compound & space group & case & theory & remark & result & experiment \\
\hline
tetragonal SrMgO$_{2}$ & #141 & - & r2SCAN+D3(BJ) & - & formation energy from the elements -2.81 eV atom⁻¹ & - \\
tetragonal ScRhGaAl$_{4}$ & #123 & - & PET-MAD-S 1.6 (machine-learned potential) & - & cell volume per atom 16.7 A^3/atom & - \\
orthorhombic CuGeO3 & Pmma & -1.5% uniaxial strain along [010], other dimensions held & r2SCAN+D3(BJ) & not the ground state & net spin moment 0.20 μB per atom & - \\
orthorhombic BeCdSe$_{2}$ & #26 & - & DFT (r2SCAN) & - & computed minimum direct band gap 2.062 eV & - \\
SrCa2SSe2 & Immm & -1.2% biaxial strain in the (001) plane & PET-MAD-S 1.6 (machine-learned potential) & - & lowest ω$_{opt}$(Γ) (< 0 if imaginary) 110.2 cm-1 & - \\
tetragonal ordered Cs$_{0.5}$K$_{0.5}$LiTe & #99 & - & DFT (r2SCAN) & - & formation energy from the elements -1.26 eV atom⁻¹ & - \\
trigonal NbSi$_{5}$C$_{4}$Ge$_{2}$ & #156 & - & hybrid DFT (HSE06) & - & cell volume per atom 13.5 A^3/atom & - \\
tetragonal Si$_{3}$C & #115 & (001) biaxial strain, ε$_{∥}$ = +1.6%, ε$_{⊥}$ = 0 & PET-OMat-S (machine-learned potential) & - & E(ε) − E(0) 6.009 meV atom⁻¹; average of the two in-plane principal stresses (tension taken as positive) 3.883 GPa & - \\
r-boron nitride & - & +2% [11$\bar{2}$0] uniaxial strain & rev-vdW-DF2 & - & cell volume per atom 9.0 A^3/atom & unstrained BN (F-43m): volume = 5.91 Å³/atom (diffraction) \\
hexagonal ZrZn$_{2}$ & #189 & - & SCAN+rVV10 & doubtful: the average over energy may be far from the value at the Fermi level itself, and can even change the other way & electronic density of states near the Fermi level (within about 0.2 eV) 0.326 states/eV per atom & - \\
cubic Li$_{6}$PO$_{5}$I & #216 & - & WC & - & formation energy from the elements -2.26 eV atom⁻¹ & - \\
Mg4ZnCdO6 & C2/m & - & SevenNet-0+D3(BJ) (machine-learned potential) & - & cell volume per atom 10.1 A^3/atom & - \\
cubic ordered Sn$_{0.375}$Ge$_{0.625}$ & #215 & - & DFT (LDA) & - & electronic density of states near the Fermi level (within about 0.2 eV) 0.066 states/eV per atom & - \\
InAlB2P4 & Pmm2 & - & DFT (r2SCAN) & - & a 3.536 angstrom; lattice parameter b 7.081 angstrom; lattice parameter c 5.382 angstrom; ρ$_{calc}$ 3.541 g/cm3; mean nearest-neighbor separation 2.147 angstrom & - \\
rhombohedral ordered Hg$_{0.25}$Zn$_{0.75}$S$_{0.75}$Se$_{0.25}$ & #160 & - & BEEF-vdW & - & lowest ω$_{opt}$(Γ) (< 0 if imaginary) 23.31 cm-1 & - \\
monoclinic ordered Ti$_{0.5}$Zr$_{0.5}$S$_{1.5}$Se$_{0.5}$ & #8 & - & r2SCAN+D3(BJ) & doubtful & CBM effective mass 0.65 m_0 & - \\
orthorhombic Ta$_{2}$Pb$_{2}$CGe$_{3}$ & #25 & - & hybrid DFT (HSE06) & without LO-TO splitting & highest-frequency Γ mode without LO–TO splitting 686 cm-1 & - \\
tetragonal PtRh$_{3}$Cu$_{2}$Al$_{6}$ & #107 & - & DFT (r2SCAN) & - & formation energy from the elements -0.83 eV atom⁻¹ & - \\
monoclinic PtPdSe$_{4}$ & #14 & biaxially strained by +1.5% in the (001) plane & optB88-vdW & - & cell volume per atom 23.0 A^3/atom & - \\
NbMn4Cd & F-43m & on the lattice of NbMn4In & rSCAN & - & electronic density of states near the Fermi level (within about 0.2 eV) 0.460 states/eV per atom; spin polarisation in the vicinity of the Fermi level 18.33 %; max. atomic spin moment m$_{s}$ 3.732 μ_B & - \\
hexagonal Zr$_{2}$Se & #194 & - & GFN1-xTB (tight binding) & doubtful: it relaxed to a cell whose proportions differ from the given one's by over 8%; without LO-TO splitting & highest-frequency Γ mode without LO–TO splitting 151 cm-1 & - \\
tetragonal ordered Na$_{0.5}$Li$_{0.5}$InSe$_{2}$ & #82 & - & DFT (LDA) & doubtful: it includes the strain energy of another functional's geometry & formation energy from the elements -0.78 eV atom⁻¹ & - \\
rhombohedral SrCd$_{2}$TeO$_{6}$ & #148 & - & PBEsol+D3(BJ) & doubtful: it includes the strain energy of another functional's geometry & formation energy from the elements -1.62 eV atom⁻¹ & - \\
rhombohedral GaSF & #160 & under 6 GPa & DFT (LDA) & - & cell volume per atom 16.1 A^3/atom & - \\